{"compound": "Al3As2BP2", "space_group": "Pmm2, No. 25", "method": "LDA", "polycrystalline longitudinal elastic wave velocity v_l [km s⁻¹]": 6.994, "isotropic aggregate V_S [km s⁻¹]": 4.005, "Debye temperature (elastic) [K]": 498.6}
{"compound": "Ga2AlAs3", "space_group": "P3m1", "system": "on the lattice of Ga2AlP3", "method": "HSE06", "computed direct band gap [eV]": 2.559}
{"compound": "PbGe4Se3Te2", "space_group": "R3m", "system": "+2.4% biaxial strain in the (0001) plane, other dimensions held", "method": "PBEsol", "direction-averaged hole mass m_h (harmonic mean) [m₀]": 0.161, "ΔE vs. the undeformed cell [meV atom⁻¹]": 10.18, "average of the two in-plane principal stresses (tension taken as positive) [GPa]": 2.708}
{"compound": "Cl2Li5N", "space_group": "R-3m, No. 166", "system": "P = 3 GPa", "method": "PBEsol", "remark": "without LO-TO splitting", "ω_max(Γ) [cm⁻¹]": 697}
{"compound": "CuHgCl4", "space_group": "P-4m2", "method": "PBE+D3(BJ)", "average volume per atom [A^3/atom]": 26}
{"compound": "MgGeBr5Cl", "system": "sheet", "method": "LDA", "computed direct band gap [eV]": 1.650}
{"compound": "Ca2BiTaO6", "space_group": "I4/m", "method": "PBEsol", "direction-averaged hole mass m_h (harmonic mean) [m₀]": 0.492}
{"compound": "BaS", "space_group": "P63/mmc, No. 194", "system": "+2.4% strain applied along the [1-100] axis", "method": "r2SCAN", "remark": "without LO-TO splitting", "ω_max(Γ) [cm⁻¹]": 230, "experimental value": "unstrained BaS (Fm-3m): highest zone-centre phonon 150 cm⁻¹ (infrared reflection TO mode)"}
{"compound": "rock-salt CZr", "space_group": "Fm-3m, No. 225", "method": "LDA", "heat of formation [eV/atom]": -1.0, "experimental value": "formation enthalpy -47 kcal/mol (single crystal, 298.15 K)"}
{"compound": "ordered Ru2As0.5P0.5", "space_group": "P4mm, No. 99", "method": "PBEsol", "average volume per atom [A^3/atom]": 14}
{"compound": "Hf2TiS3Se3", "space_group": "P3m1", "method": "PBE+D3(BJ)", "heat of formation [eV/atom]": -1.4}
{"compound": "Al8Cu2IrNi5", "space_group": "Cmmm, No. 65", "system": "ε_biax = +2% in the (001) plane", "method": "SevenNet-l3i5 (machine-learned potential)", "average volume per atom [A^3/atom]": 13}